Simulation summary

As measured, Co3Sn2S2 (R-3m) has a = 5.364, c = 13.166 Å (298 K, neutron powder diffraction). Calculations on Co3Sn2S2 in No. 166 with hybrid DFT (HSE06) yield a lattice parameter along the a axis of 5.456 Å and a length of lattice vector c of 13.325 Å.
Measurements on RuGe (P213) find a = 4.85 Å (cubic). With DFT-PBEsol, we obtain for B20 RuGe in No. 198 a lattice parameter along the a axis of 4.830 Å.
Experiment gives CaS (Fm-3m) a = 5.69 Å (diffraction). Calculations on B1 calcium monosulfide with r2SCAN+D3 yield a lattice parameter along the a axis of 5.661 Å.
Calculations on tantalum(V) chloride in No. 12 with revTPSS (remark: it relaxed far from the starting structure) yield a lattice parameter along the a axis of 21.858 Å, a b-axis length of 19.844 Å, a length of lattice vector c of 7.153 Å and a unit cell parameter beta of 91.39 deg.
In the lab, K2Mg(CO3)2 (R-3m) shows a = 5.154, c = 17.288 Å (single crystal, synchrotron single-crystal XRD). With revPBE, we obtain for dipotassium magnesium dicarbonate in No. 166 a lattice parameter along the a axis of 5.264 Å and a length of lattice vector c of 18.597 Å.
When CaNb2O6 (Pbcn) is measured, a = 14.981, b = 5.749, c = 5.224 Å (powder, X-ray diffraction, on the paper's own axes). With DFT-PBEsol, we obtain for columbite-type calcium metaniobate a lattice parameter along the a axis of 14.948 Å, a b-axis length of 5.762 Å and a length of lattice vector c of 5.193 Å.
Experimentally, Na3Sn2ClF6 (R-3c) has a = 5.741, c = 43.503 Å (296 K, X-ray diffraction). Calculations on Na3Sn2ClF6 in No. 167 with DFT-PBEsol yield a lattice parameter along the a axis of 5.725 Å and a length of lattice vector c of 43.013 Å.
In the lab, GaSb (F-43m) shows a = 6.096 Å (zincblende, 298 K). Calculations on zinc-blende gallium(III) antimonide with DFT (LDA) yield a lattice parameter along the a axis of 6.049 Å.
As measured, AlSb (F-43m) has a = 6.136 Å (zincblende, 298 K). With DFT (r2SCAN), we obtain for cubic aluminium antimonide a lattice parameter along the a axis of 6.178 Å.
As measured, KLuW2O8 (C2/c) has a = 10.576, b = 10.214, c = 7.487 Å (single crystal, single-crystal X-ray diffraction, on the paper's own axes). With hybrid DFT (HSE06), we obtain for monoclinic potassium lutetium double tungstate a lattice parameter along the a axis of 10.715 Å, a b-axis length of 10.288 Å, a length of lattice vector c of 7.499 Å and a unit cell parameter beta of 131.08 deg.
Calculations on KAsSe2 in No. 9 with vdW-DF2 yield a lattice parameter along the a axis of 8.080 Å, a b-axis length of 10.706 Å, a length of lattice vector c of 13.416 Å and a unit cell parameter beta of 110.04 deg.
When NaInO2 (R-3m) is measured, a = 3.235, c = 16.35 Å (CsCl2I type). With r2SCAN0, we obtain for sodium indate in No. 166 a lattice parameter along the a axis of 3.216 Å and a length of lattice vector c of 16.205 Å.
As measured, TiCoSb (F-43m) has a = 5.883 Å (C1b half-Heusler, X-ray powder diffraction). With r2SCAN+D3, we obtain for half-Heusler titanium cobalt antimonide a lattice parameter along the a axis of 5.821 Å.
Measurements on MgTe (P63mc) find a = 4.53, c = 7.36 Å (wurtzite (B4)). Calculations on wurtzite MgTe in P63mc with DFT-PBE yield a lattice parameter along the a axis of 4.610 Å and a length of lattice vector c of 7.499 Å.
In the lab, LaVO4 (P21/c) shows b = 7.283 Å (powder XRD at ambient pressure, on the paper's own axes). With optB88-vdW, we obtain for m-lanthanum orthovanadate a lattice parameter along the a axis of 6.745 Å, a b-axis length of 7.302 Å, a length of lattice vector c of 8.415 Å and a unit cell parameter beta of 125.87 deg.
Experiment gives KNb3O8 (Cmcm) a = 3.799, b = 21.16, c = 8.903 Å (diffraction, on the paper's own axes). Calculations on potassium triniobate in No. 63 with r2SCANh yield a lattice parameter along the a axis of 3.787 Å, a b-axis length of 21.332 Å and a length of lattice vector c of 8.935 Å.
When Sc2O3 (Ia-3) is measured, a = 9.81 Å (body-centred cubic). Calculations on cubic scandium(III) oxide with HSE06+D3 yield a lattice parameter along the a axis of 9.749 Å.
In experiments on Mo3Ga (Pm-3n), a = 4.939 Å (40 K, diffraction). Calculations on A15 Mo3Ga in Pm-3n with LAK yield a lattice parameter along the a axis of 5.003 Å.
When Li2BeF4 (R-3) is measured, a = 13.19, c = 8.87 Å (H1_3 type). With DFT (r2SCAN), we obtain for dilithium tetrafluoroberyllate in No. 148 a lattice parameter along the a axis of 13.287 Å and a length of lattice vector c of 8.863 Å.
Experimentally, TiAl3 (I4/mmm) has a = 3.849 Å (tetragonal). Calculations on D022 TiAl3 in I4/mmm with DFT (LDA) yield a lattice parameter along the a axis of 3.779 Å and a length of lattice vector c of 8.484 Å.
With PBE0, we obtain for NaV2O4 in No. 15 a lattice parameter along the a axis of 11.848 Å, a b-axis length of 5.793 Å, a length of lattice vector c of 5.040 Å and a unit cell parameter beta of 107.23 deg.
In experiments on BeTe (F-43m), a = 5.626 Å (sphalerite, 298 K). With MS2, we obtain for BeTe in F-43m a lattice parameter along the a axis of 5.623 Å.
Experiment gives CrF3 (R-3c) a = 4.989, c = 13.219 Å (VF3 type). Calculations on CrF3 in R-3c with revTPSS yield a lattice parameter along the a axis of 5.070 Å and a length of lattice vector c of 13.249 Å.
As measured, WB (I41/amd) has a = 3.115, c = 16.93 Å (α, MoB type). With AM05, we obtain for tetragonal tungsten monoboride a lattice parameter along the a axis of 3.115 Å and a length of lattice vector c of 16.822 Å.
When Ag2WO4 (Fd-3m) is measured, a = 9.335 Å (powder X-ray diffraction). With BEEF-vdW, we obtain for cubic silver tungsten oxide a lattice parameter along the a axis of 9.585 Å.
In the lab, Pb3O4 (P42/mbc) shows a = 8.811, c = 6.563 Å. Calculations on Pb3O4 in P42/mbc with r2SCAN0 yield a lattice parameter along the a axis of 8.867 Å and a length of lattice vector c of 6.534 Å.
Measurements on Zr5Si3 (P63/mcm) find a = 7.886, c = 5.558 Å (Mn5Si3 type). With DFT (LDA), we obtain for Mn5Si3-type Zr5Si3 in P63/mcm a lattice parameter along the a axis of 7.883 Å and a length of lattice vector c of 5.467 Å.
With PBE+D3, we obtain for Pb3BiV3O12 in No. 9 a lattice parameter along the a axis of 10.810 Å, a b-axis length of 15.285 Å, a length of lattice vector c of 9.356 Å and a unit cell parameter beta of 125.29 deg.
Calculations on cubic boron antimonide with r2SCAN0 yield a lattice parameter along the a axis of 5.216 Å.
When Dy2O3 (Ia-3) is measured, a = 10.665 Å (cubic C-type (bixbyite)). Calculations on cubic dysprosium(III) oxide with optB88-vdW yield a lattice parameter along the a axis of 10.642 Å.
As measured, MgCr2O4 (Cmcm) has a = 2.851, b = 9.489, c = 9.679 Å (powder, X-ray diffraction, on the paper's own axes). Calculations on CaTi2O4-type magnesium chromite with rVV10 yield a lattice parameter along the a axis of 2.863 Å, a b-axis length of 9.594 Å and a length of lattice vector c of 9.781 Å.
Experimentally, Ta2C (P-3m1) has a = 3.104, c = 4.941 Å (Mo2C type, pseudohexagonal). With DFT (r2SCAN), we obtain for alpha-ditantalum carbide a lattice parameter along the a axis of 3.110 Å and a length of lattice vector c of 4.943 Å.